Simulation summary

1. Cu2Al3 (P-3m1): optB88-vdW//rev-vdW-DF2 E_form -0.2 eV per atom
2. trinickel boride (#62): r2SCAN+rVV10//rev-vdW-DF2 (remark: not checked against measurements) E_form -0.2 eV per atom [lab value: formation enthalpy = -88.9 kJ/mol, or -0.23 eV/atom (orthorhombic, 298 K)]
3. hexagonal niobium diboride: optB88-vdW//rev-vdW-DF2 (remark: not checked against measurements) E_form -0.7 eV per atom [lab value: formation enthalpy = -180 kJ/mol, or -0.622 eV per atom (give or take 0.016, one of five measurements, from −0.60 to −0.85 eV, at 298 K)]
4. Ta3B4 (#71): optB88-vdW//rev-vdW-DF2 (remark: not checked against measurements) E_form -0.7 eV per atom